Calculated properties

With DFT (LDA), we obtain for antimony selenide (P2₁/m, no. 11) a formation energy per atom of -0.18 eV atom⁻¹. Experiment gives Sb2Se3 (Pnma) a formation enthalpy of -30.5 kcal/mol (298 K, high-temperature calorimetry).
With PET-MAD-S 1.6 (machine-learned potential), we obtain for KH₂N (P2₁/m, no. 11) an atomic volume of 13.0 Å³/atom. As measured, it has a volume of 13.86 Å³/atom (diffraction).
Calculations on CaLaYAg (P4mm) with DFT-HSE06 yield a N(E) within ~0.2 eV of E_F of 1.034 states/eV per atom.
With r²SCAN+D3(BJ)-ATM, we obtain for K2NiF4-type Sr₂VO₄ (+1.6% isotropic strain within the (100) plane) a theoretical band gap of 0.00 eV. When Sr2VO4 (I4/mmm) is measured, the band gap is 0.2 eV (film, optical conductivity).